DFT results

formula  space group  case  theory  mean atomic volume [A^3/atom]  experiment
tetragonal Pb2SnZnTe4  P4/mmm  at 4 GPa  PET-OMat-S (machine-learned potential)  29.8  -
tetragonal Co4ZnIn3  P4/mmm  -  r2SCAN+rVV10  13.7  -
tetragonal Mn3Co4  I4/mmm  -  DFT (PBEsol)  11.0  -
4Hb-TaS2  P63/mmc  +1.5% biaxial strain in the (0001) plane  r2SCAN+D3(BJ)  19.6  unstrained TaS2 (Fmm2): volume = 35.06 Å³/atom (diffraction)